First-principles data

GGA-PBE gives InScO3 [P63/mmc] (remark: doubtful: it includes the strain energy of another functional's geometry) an E_f of -2.48 eV per atom.
MACE-MPA-0 (machine-learned potential) gives Ni4SiGe3 [Cm] an E_f of -0.31 eV per atom.
GGA-PBEsol predicts that A15 Mo3Pt [Pm-3n] (remark: doubtful: it includes the strain energy of another functional's geometry) has an E_f of -0.13 eV per atom.
r²SCAN gives TaRhCo2 [P4/mmm] (remark: doubtful: it includes the strain energy of another functional's geometry) an E_f of -0.23 eV per atom.
rev-vdW-DF2 predicts that SnZnSe2 [P-6m2] has an E_f of -0.37 eV per atom.
MACE-MPA-0 (machine-learned potential) gives InVSe4 [P2_1/c] an E_f of -0.41 eV per atom.
GGA-PBE predicts that HfZrGe2O8 [C222] (remark: doubtful: it includes the strain energy of another functional's geometry) has an E_f of -2.38 eV per atom.
r²SCAN predicts that TiCu [P-6m2] has an E_f of 0.15 eV per atom. As measured, TiCu (P4/nmm) has a formation enthalpy of -22.25 kJ/mol (calorimetry).
PET-OMAD-S (machine-learned potential) predicts that In5Bi3 [R3m] has an E_f of 0.05 eV per atom.
GGA-PBE gives Mo6C5 [C2/m] an E_f of -0.03 eV per atom.
GGA-PBEsol predicts that IrPt [R-3m] has an E_f of 0.08 eV per atom.
PBE+D3(BJ) gives SnMgO2 [P4mm] an E_f of -1.78 eV per atom.